Volume: calculated and measured

### K2Ca4USi4O16 (P-1)
| source | value | notes |
|---|---|---|
| expt. | 14.45 Å³/atom | 296 K, diffraction |
| r²SCAN | 14.49 Å³/atom | calculated |

### ErPdTl (P-62m)
| source | value | notes |
|---|---|---|
| expt. | 21.24 Å³/atom | diffraction |
| r²SCAN | 21.5 Å³/atom | calculated |
| GGA-PBE | 22.2 Å³/atom | calculated |

### C6H4N2Se (P21/c)
| source | value | notes |
|---|---|---|
| expt. | 12.63 Å³/atom | 291 K, diffraction |
| HSE06+D3(BJ) | 11.88 Å³/atom | calculated |
| r²SCAN+rVV10 | 11.7 Å³/atom | calculated |
| rVV10 | 11.83 Å³/atom | calculated |
| PET-OMAD-S+D3(BJ) (machine-learned potential) | 11.09 Å³/atom | calculated |
| r²SCAN+D3(BJ) | 11.81 Å³/atom | calculated |

### K2Ta2O3F6 (Pnma)
| source | value | notes |
|---|---|---|
| expt. | 15.89 Å³/atom | diffraction |
| expt. | 15.90 Å³/atom | diffraction |
| r²SCAN | 15.8 Å³/atom | calculated |

### UAsTe (P4/nmm)
| source | value | notes |
|---|---|---|
| expt. | 25.36 Å³/atom | diffraction |
| LDA | 23.34 Å³/atom | calculated |
| r²SCAN | 26.23 Å³/atom | calculated |
| GGA-PBE | 25.4 Å³/atom | calculated |
| GGA-PBEsol | 23.89 Å³/atom | calculated |
| HSE06 | 25.34 Å³/atom | calculated |

### C4H6CuN3 (I-42d)
| source | value | notes |
|---|---|---|
| expt. | 9.29 Å³/atom | 293 K, diffraction |
| r²SCAN+rVV10 | 8.72 Å³/atom | calculated |

### Li3AlSiO5 (Pna21)
| source | value | notes |
|---|---|---|
| expt. | 9.91 Å³/atom | 296 K, diffraction |
| r²SCAN | 9.86 Å³/atom | calculated |

### C18H14F4I2N2S2 (P-1)
| source | value | notes |
|---|---|---|
| expt. | 13.04 Å³/atom | 180 K, diffraction |
| r²SCAN+rVV10 | 12.43 Å³/atom | calculated |

### η-carbide-type Zr4Pd2O
| source | value | notes |
|---|---|---|
| expt. | 17.24 Å³/atom | diffraction |
| r²SCAN | 17.45 Å³/atom | calculated |
| r²SCAN+rVV10 | 17.28 Å³/atom | calculated |
| GGA-PBEsol | 16.96 Å³/atom | calculated |

### C4H12F3FeN2O4S (P-1)
| source | value | notes |
|---|---|---|
| expt. | 8.73 Å³/atom | 293 K, diffraction |
| r²SCAN+rVV10 | 8.3 Å³/atom | calculated |

### Mn2B2C10O11Br2 (C2/c)
| source | value | notes |
|---|---|---|
| expt. | 16.70 Å³/atom | 173 K, diffraction |
| r²SCAN+rVV10 | 15.66 Å³/atom | calculated |

### NiSO3·6H2O (R3)
| source | value | notes |
|---|---|---|
| expt. | 8.79 Å³/atom | diffraction |
| r²SCAN+U+rVV10 | 8.55 Å³/atom | calculated |